Within GLLB-SC, Ca2B2SiO7 (P-421m) (+2% uniaxial strain along [100], other dimensions held) is found to have a calculated band gap of 9.63 eV. BaHSI (P63mc) was studied in LAK, where its calculated band gap equals 4.18 eV. Within GW (G0W0 from r2SCAN), Ba3As2Sb (P-62m) (-3.6% biaxial strain in the (10-10) plane, other dimensions held) is found to have a calculated band gap of 1.04 eV. Within HSE06, the barium platinum silicide Ba2Pt6Si (C2/m) (lattice parameters set to Ca2Pt6Si values) is found to have a calculated band gap of 0.00 eV. Within HSEsol, CdMg7S6Se2 (P3m1) (ε_biax = +3% in the (0001) plane, all other strains zero) is found to have a calculated band gap of 3.14 eV. Y4HfN5 (I4/m) was studied in HSE06, where its calculated band gap equals 0.00 eV. Ga2Al4AsP5 (P3m1) was studied in HSE06, where its calculated band gap equals 2.10 eV. Within optB88-vdW, C3Si7 (Cm) is found to have a calculated band gap of 0.00 eV. the vanadium cadmium bromide VCdBr4 (C2/m) (uud spin arrangement) was studied in HSE06+D3(BJ), where its calculated band gap equals 2.79 eV. Within r²SCAN, Ga8N4P2SbAs (Cm) is found to have a calculated band gap of 0.00 eV. Within PBEsol, SbSO (I4/mmm) (at a pressure of 2 GPa) is found to have a calculated band gap of 0.00 eV. Within HSE12, Mn3NP (Cmcm) (NM calculation) is found to have a calculated band gap of 0.00 eV. Within HSE06, the vanadium scandium oxide VScO3 (P63/mmc) is found to have a calculated band gap of 2.87 eV. Within PBEsol, Rh2CoAs (I4/mmm) (on the lattice of Rh2CoSb) is found to have a calculated band gap of 0.00 eV. Within HSE06, r-BN (at a pressure of 6 GPa) is found to have a calculated band gap of 5.14 eV. When BN (3-layer polytype, R3m) at ambient pressure is measured, the optical gap is 5.95 eV (8 K, micro-photoluminescence). Within BLYP, the scandium vanadium chromium oxide ScVCr2O6 (R3) (remark: not the ground state) is found to have a calculated band gap of 0.37 eV.